First-principles data

At the DFT-LDA level, FeCoPtNi (space group #47) shows a magnetization M of 1.34 μB/atom. In the lab, Fe0.25Co0.25Ni0.25Pt0.25 (alloy, Fm-3m) shows a saturation moment per atom of 1.456 μB (50 K, isothermal magnetization curve).
At the DFT (PBEsol) level, FeIn$_2$ (space group #69) shows a magnetization M of 0.00 μB/atom.
At the PBE+U level, NaVTiO$_4$ (space group #62) shows a magnetization M of 0.29 μB/atom.
At the DFT (r2SCAN) level, NiCr$_2$P$_2$O$_{10}$ (space group #14) shows a magnetization M of 0.13 μB/atom.
According to DFT (PBE), VSi$_3$ (space group #223) (in the VGe$_3$ lattice) has a magnetization M of 0.35 μB/atom.
At the DFT (PBE) level, MgMnGe$_4$ (space group #140) shows a magnetization M of 0.07 μB/atom.
According to DFT (r2SCAN), a two-dimensional structure of MnFeCl$_4$ has a magnetization M of 1.50 μB/atom.
At the DFT (PBE) level, a two-dimensional structure of vanadium(III) chloride (strained +1.2% along both in-plane axes) shows a magnetization M of 0.50 μB/atom.
At the DFT (PBE) level, Cr$_3$Ni$_3$B$_2$ (space group #4) shows a magnetization M of 0.27 μB/atom.
According to DFT (PBE), a two-dimensional structure of vanadium diselenide (remark: doubtful) has a magnetization M of 0.24 μB/atom.
At the PBE+U level, EuZnAl (space group #62) shows a magnetization M of 2.42 μB/atom.
At the DFT (PBE) level, Co$_2$PtAl$_2$ (space group #139) shows a magnetization M of 0.49 μB/atom.
At the MS2 level, NbZrTiO6 (space group P3m1) shows a magnetization M of 0.11 μB/atom.
At the r2SCAN+rVV10 level, Mo$_4$FeCoB$_4$ (space group #83) (+1% (110) biaxial strain) shows a magnetization M of 0.35 μB/atom.
According to DFT (r2SCAN), antiperovskite Mn$_3$GaC (in the Mn$_3$GaN lattice) has a magnetization M of 1.62 μB/atom. When unstrained Mn3GaC (Pm-3m) is measured, the saturation moment per atom is 0.6622 μB (powder, in a saturating field, 4.2 K, high-field magnetisation).
According to WC, Cr$_3$MnSe$_4$ (space group #10) (remark: not the ground state) has a magnetization M of 1.77 μB/atom.
According to hybrid DFT (HSE06), CdMnS$_2$ (space group #8) (uniaxially strained by -2.4% along [010]) has a magnetization M of 0.00 μB/atom.
At the DFT (PBEsol) level, VFe$_3$N (space group #221) (remark: doubtful) shows a magnetization M of 0.29 μB/atom.
At the AM05 level, BeCo2O3 (space group Imm2) shows a magnetization M of 0.00 μB/atom.
At the DFT (r2SCAN) level, Ni9Al2Ge (space group P4/mmm) (+0.75% biaxial strain in the (100) plane) shows a magnetization M of 0.18 μB/atom.
At the hybrid DFT (HSE06) level, a two-dimensional structure of SnGeRhVTe$_6$ (strained +2.4% along both in-plane axes) shows a magnetization M of 0.20 μB/atom.
According to LDA+U, MnTiO$_4$ (space group #65) (remark: not the ground state) has a magnetization M of 0.50 μB/atom.
According to DFT (PBE), RhCo (space group #74) has a magnetization M of 1.11 μB/atom.
At the DFT (PBE) level, LuCr6Si6 (space group P6/mmm) shows a magnetization M of 0.00 μB/atom.
At the SCAN level, NaCoZr$_2$Cl$_{11}$ (space group #12) shows a magnetization M of 0.20 μB/atom.
According to PBE+U, LiBa$_2$Mn$_3$O$_6$ (space group #69) has a magnetization M of 0.83 μB/atom.
At the DFT-LDA level, VSnS$_4$ (space group #156) (-2.25% equibiaxial strain in (0001), other strain components zero) shows a magnetization M of 0.16 μB/atom.
According to r2SCAN+rVV10, α-molybdenum trichloride has a magnetization M of 0.00 μB/atom.
At the DFT (r2SCAN) level, Cs5Fe2MnO6 (space group I-42d) shows a magnetization M of 0.86 μB/atom.
At the DFT-LDA level, a two-dimensional structure of titanium tribromide (strained -0.75% along both in-plane axes) shows a magnetization M of 0.25 μB/atom.
According to HSEsol, Cr$_2$AlTaSe$_6$ (space group #146) has a magnetization M of 0.40 μB/atom.
According to DFT (r2SCAN), La$_2$TiCoO$_6$ (space group #225) (at 4 GPa) has a magnetization M of 0.30 μB/atom.